1. AuIrSc4 (P4/mmm, no. 123): HSE (remark: doubtful) net magnetic moment μ 0.20 μB per atom
2. Al2Ga2ScN5 (R3m, no. 160), +1% isotropic strain within the (0001) plane: GGA-PBEsol energy relative to the unstrained structure 2.829 meV atom⁻¹, mean in-plane normal stress in the tension-positive convention 3.858 GPa
3. AuNaBa2O4 (P4/mmm, no. 123): CAM-B3LYP calculated direct gap E_g,dir 6.136 eV, isotropic shear modulus μ (Hill approximation) 46.50 GPa, VRH Young's modulus 117.8 GPa, ν_VRH 0.267, longitudinal wave speed c_L in a polycrystal 4.616 km/s, v_t (polycrystal) 2.604 km/s
4. BaZn2Al3 (P6/mmm): r²SCAN density ρ 4.651 g cm⁻³, average nearest-neighbor distance ⟨d_NN⟩ 2.815 Å, unit-cell parameter a 5.829 Å, unit-cell parameter c 4.235 Å, mean distance between the zinc site and the 6 closest atoms 2.705 Å
5. PbZr2GeS6Se2 (Cm, no. 8): r2SCAN+D3(BJ) lowest zone-center optical phonon frequency (negative if imaginary) 31.00 cm^-1
6. Sc2Sr2O5 (C2/m, no. 12), pressurized to 5 GPa: rigid-ion Morse (force field) average volume per atom 13.5 Å³ per atom
7. SnPbBa2O6 (C2/m, no. 12): mTASK electron effective mass 0.27 m₀
8. InZnSrSi2 (Imm2, no. 44): PET-OMAD-S (machine-learned potential) bulk modulus B_0 60 GPa
9. MgZn2S2Se (I-4m2), +1.5% shear strain between [110] and [001]: r²SCAN calculated direct gap E_g,dir 2.579 eV
10. CuRhScSi2 (F222, no. 22): r²SCAN average volume per atom 14.9 Å³ per atom
11. LiSc2NbO6 (R3), +3% biaxial strain in the (0001) plane: MACE-MPA-0 (machine-learned potential) (remark: without LO-TO splitting) highest phonon wavenumber at q = 0 (without LO–TO splitting) 683 cm^-1
12. Ni5Ag (P4/mmm): OFR2 formation energy 0.13 eV per atom
13. SrAg2Ge2 (I4/mmm): r²SCAN average volume per atom 21.5 Å³ per atom; vs experiment: volume = 21.49 Å³/atom (diffraction)
14. HP3-SiS2, -0.5% axial strain in the [100] direction: r²SCAN energy relative to the unstrained structure 0.084 meV atom⁻¹, tension-positive uniaxial stress -0.190 GPa
15. Al5P3Bi2 (R3m, no. 160): HSE formation energy -0.33 eV per atom
16. SnGe5Si2 (Cmm2): DFT-LDA lowest zone-center optical phonon frequency (negative if imaginary) 69.85 cm^-1
17. Ag3AsS2Te2 (C2, no. 5): MACE-MPA-0 (machine-learned potential) (remark: without LO-TO splitting) highest phonon wavenumber at q = 0 (without LO–TO splitting) 313 cm^-1
18. Cd4SSeTe2 (R3m), at 3 GPa: GGA-PBEsol electronic DOS in a window of about ±0.2 eV centered on the Fermi energy 0.260 states/eV per atom
19. ZnMg4O5 (Immm, no. 71), -2% isotropic strain within the (010) plane: GGA-PBEsol energy relative to the unstrained structure 8.386 meV atom⁻¹, mean in-plane normal stress in the tension-positive convention -7.277 GPa
20. TaPO5 (P4/nmm, no. 129): MACE-MPA-0 (machine-learned potential) average volume per atom 12.2 Å³ per atom; vs experiment: TaPO5 (P21/c): volume = 14.08 Å³/atom (diffraction)
21. BaSbO3 (R-3), -1.5% biaxial strain in the (11-20) plane: HISS+SOC calculated bandgap 2.21 eV; vs experiment: unstrained BaSbO3 (breathing-distorted cubic perovskite, Fm-3m): smallest direct gap = 2.54 eV (powder, 300 K, diffuse reflectance spectroscopy)
22. SnIn (P4/mmm, no. 123), -1% axial strain in the [100] direction: r²SCAN (remark: doubtful: the k-mesh, or the interpolation on it, may be too coarse) lowest zone-center optical phonon frequency (negative if imaginary) -28.56 cm^-1
23. Ga3CoLa (I4mm, no. 107), fixed LaCoSi3 cell: GGA-PBEsol phonon-induced electrical resistivity parallel to the basal plane at room temperature 42.66 uOhm cm, phonon-limited electrical resistivity ρ_c at room temperature 77.87 uOhm cm, electron-phonon mass enhancement parameter λ 0.861, electronic mean free path ℓ at room temperature 2.785 nm
24. Hf3Se2 (I4/mmm): HSE06+D3(BJ) lowest zone-center optical phonon frequency (negative if imaginary) 82.88 cm^-1
25. Ru7Co (Fm-3m): GGA-PBEsol electronic DOS in a window of about ±0.2 eV centered on the Fermi energy 1.052 states/eV per atom, isotropic shear modulus μ (Hill approximation) 205.4 GPa, VRH Young's modulus 511.2 GPa, elastic constant C11 530.0 GPa, elastic constant C12 235.1 GPa, elastic constant C44 256.5 GPa
26. Pt3Ir (Cmmm, no. 65): GGA-PBEsol calculated bandgap 0.00 eV
27. SnIn2S (I-42d, no. 122), +0.75% axial strain in the [110] direction: mBEEF average volume per atom 31.5 Å³ per atom
28. Mo8Ta (I4/mmm, no. 139), pressurized to 4.5 GPa: HSE lowest zone-center optical phonon frequency (negative if imaginary) 134.3 cm^-1
29. Ga5P4Sb (R3m, no. 160): GW (G₀W₀@r2SCAN) calculated direct gap E_g,dir 0.839 eV
30. AlMo6Ge (Pm-3, no. 200): DFT-LDA bulk modulus B_0 265 GPa
31. Zn2CaK2Te4 (C2/m, no. 12), fixed K2CaCd2Te4 cell: GGA-PBEsol calculated bandgap 1.21 eV
32. Sn2CuBaGe (I4mm, no. 107): SevenNet-0 (machine-learned potential) isotropic shear modulus μ (Hill approximation) 12.23 GPa, VRH Young's modulus 33.89 GPa, elastic constant C11 59.75 GPa, elastic constant C12 44.59 GPa, elastic constant C13 41.87 GPa, elastic constant C33 72.06 GPa